When aluminum monoselenide in P6_3/mmc, no. 194 is calculated with derived from AMSET without the carriers' screening of phonons (r²SCAN's bands fitted to HSE06's, with spin-orbit coupling), and from the phonons' Boltzmann equation (r²SCAN+rVV10), the peak figure of merit with electrons at 600 K for the lattice scaled from 300 K is 0.11. When Ti2VO4 in Imma, no. 74 is calculated with DFT-r2SCAN, the bulk modulus is 191 GPa. We ran DD-RSH-CAM with spin-orbit coupling on cadmium tin phosphide chalcopyrite and found that its calculated excess of the least direct gap over the band gap by DD-RSH-CAM is 0.00 eV. When Ag3VO4 in C2/c (temperature: 300) is calculated with Boltzmann equation in PET-MAD, on a structure that the potential relaxed and DFT didn't, the mean width of the phonons, as a share of their frequency, at 300 K by the Boltzmann equation in a learned potential is 14.90 %. When Mn2B3 in Cmcm, no. 63 is calculated with DFT-r2SCAN, the volume is 8.2 Å³ per atom. We ran DFT-r2SCAN on CaCo2Si3 in I4/mmm and found that its volume is 15.0 Å³ per atom. We ran anisotropic Eliashberg theory in r²SCAN on beta-brass (CuZn) in Pm-3m and found that its superconducting temperature by anisotropic Eliashberg theory in r2SCAN is 0.0 K. When K3P in P63/mmc is calculated with strained cells' stresses (r²SCAN+rVV10), the longitudinal modulus, as AMSET was given it is 28 GPa. We ran r²SCAN, for the best-conducting or the mean polarisation on La4Zn2O in Fd-3m and found that its energy of the lowest plasmon for the best-conducting or the mean polarisation is 11.77 eV. When Li5NbO5 in C2/m, no. 12 is calculated with Boltzmann equation in the hybrid HSE06, the share of the lattice thermal conductivity that is tunnelling between modes at 300 K by the Boltzmann equation in HSE06 is 23.47 %, the ratio of the lattice thermal conductivity in HSE06 at 300 K in the best direction to that in the worst is 2.3, the lattice thermal conductivity in HSE06 at 300 K in the worst direction is 2.31 W/(m K), the mean width of the phonons, as a share of their frequency, in HSE06 at 300 K is 7.1 % and the mean lattice thermal conductivity at 300 K by the Boltzmann equation in HSE06 is 3.39 W/(m K). We ran DFT-r2SCAN on LiPdBi2 in P-3m1 and found that its volume is 23.4 Å³ per atom. We ran r²SCAN+rVV10 on CdZn2O3 in Cc, no. 9 and found that its calculated band gap is 0.52 eV. We ran DFT-r2SCAN on CuCd2InS4 in I-42m, no. 121 and found that its lattice thermal conductivity along a at 300 K by the Boltzmann equation in r2SCAN is 8.00 W/(m K), its lattice thermal conductivity along b at 300 K by the Boltzmann equation in r2SCAN is 8.00 W/(m K), its lattice thermal conductivity along c at 300 K by the Boltzmann equation in r2SCAN is 7.90 W/(m K), its free path beyond which half of the heat is carried at 300 K by the Boltzmann equation in r2SCAN is 174.0 nm, its mean lattice thermal conductivity with one isotope of each element at 300 K by the Boltzmann equation in r2SCAN is 8.07 W/(m K) and its share of the heat-carrying phonons' scattering that is by four-phonon collisions at 300 K by the Boltzmann equation in r2SCAN is 21.9 %. We ran DFT-r2SCAN on orthorhombic barium disilicide in Pnma, no. 62 (temperature: 300, carriers: electrons, doping: 19) and found that its mobility of electrons at 300 K by AMSET along the second-best axis is 34 cm²/(V s), its share of polar phonons in the pure crystal's scattering of electrons at 300 K is 96 %, its rate at which polar phonons scatter electrons in the pure crystal at 300 K is 72.4 per ps, its mobility with 10¹⁹ electrons per cm³ at 300 K by AMSET is 53 cm²/(V s), its conductivity with 10¹⁹ electrons per cm³ at 300 K by AMSET is 84 S/cm and its peak power factor with electrons at 300 K by AMSET along the best axis is 41.8 μW/(cm K²). When a beryllium oxide(331) slab in Fm-3m, no. 225 is calculated with DFT-r2SCAN, the ionization potential is 7.49 eV. We ran r²SCAN+rVV10 on Mn2Pd5Sn in Pbam, no. 55 and found that its density is 10.28 g/cm³, its energy above competing phases is 6 meV/atom, its cohesive energy is 4.61 eV/atom and its states at Fermi level is 0.21 per eV per atom. We ran DFT-r2SCAN on lithium monophosphide in P2_1/c, no. 14 and found that its volume is 15.7 Å³ per atom. In the lab, it shows a volume of 15.58 Å³/atom (diffraction). When Ac5Pd2O12 in C2/m, no. 12 is calculated with DFT-r2SCAN, the volume is 16.7 Å³ per atom. When tetragonal cadmium diphosphide is calculated with derived from AMSET without the carriers' screening of phonons (r²SCAN's bands fitted to HSE06's, with spin-orbit coupling), and from the phonons' Boltzmann equation (r²SCAN+rVV10), the peak figure of merit with holes at 600 K for the lattice scaled from 300 K is 0.28. We ran DFT-HSE06 on Zn3InAlO6 in R3m, no. 160 and found that its calculated band gap is 3.11 eV. We ran DFT-r2SCAN on the (131) surface of Nb2B3 in Cmcm and found that its surface energy is 2.56 J/m². We ran r²SCAN+rVV10 on Ca2SnSe4 in Cmmm and found that its calculated band gap is 0.70 eV. We ran the bands' velocities (r²SCAN, with PBEsol's spin-orbit correction) on CaGaSn in P6_3/mmc, no. 194 and found that its plasma energy in r2SCAN, with any correction for spin-orbit coupling is 1.68 eV. We ran DFT-r2SCAN on V2MoRe in Fm-3m, no. 225 and found that its spin polarisation of the current, negative for the minority spin is 0.00 %, its lowest plasma frequency of any direction is 7.04 eV, its highest plasma frequency of any direction is 7.04 eV, its resistivity times mean free path is 8.0 10⁻¹⁶ Ω m², its resistivity times mean free path, along the best axis is 8.0 10⁻¹⁶ Ω m² and its resistivity times mean free path, along the worst axis is 8.0 10⁻¹⁶ Ω m². When KAgZrTe3 in P2_1/m, no. 11 is calculated with DFT-HSE06, the calculated band gap is 0.67 eV. We ran DFT-r2SCAN on VNiSi in Pnma and found that its largest atomic moment is 1.33 μB, its magnetisation is 0.00 T, its size of the spin polarisation at Fermi level is 0.00 % and its lead of parallel spins over the best other order is -40 meV per magnetic atom. We ran DFT-PBEsol on Pd3AgBi in P2_1/m, no. 11 and found that its bulk modulus is 145 GPa. When PbSnTe2 in R-3m, no. 166 (temperature: 600, doping: 19) is calculated with DFT-r2SCAN, the complexity factor with 10¹⁹ electrons per cm³ at 600 K is 4.3, the ratio of the best axis's peak power factor with electrons at 600 K to the worst axis's at that doping is 1.0, the complexity factor with 10¹⁹ holes per cm³ at 600 K is 11.4, the ratio of the best axis's peak power factor with holes at 600 K to the worst axis's at that doping is 1.0 and the two-signed Seebeck coefficient at 600 K is 0.0 μV/K. When AgC2O2 in P21/c is calculated with DFT-r2SCAN, the electronic permittivity by r2SCAN is 4.25. We ran a photodiode's simulation (drift-diffusion from r²SCAN+rVV10 and HSE06, with an input set by hand) on Na2Si2S5 in Cmcm (wavelength: 355, thickness: 2000, diameter: 80, bias: 5, gap: HSE06, bands: semilocal, hole mobility: 0.8) (remark: with an input set by hand) and found that its quantum efficiency at 355 nm is 0.00 % and its bandwidth-efficiency product is 0.00 GHz. When CuCd2GaS4 in Cm, no. 8 is calculated with DFT-HSE06, the calculated least direct gap is 1.14 eV. When LiAg3O4 in Cmmm is calculated with DFT-r2SCAN, the density is 6.20 g/cm³, the energy above competing phases is 20 meV/atom, the cohesive energy is 3.20 eV/atom and the states at Fermi level is 0.23 per eV per atom.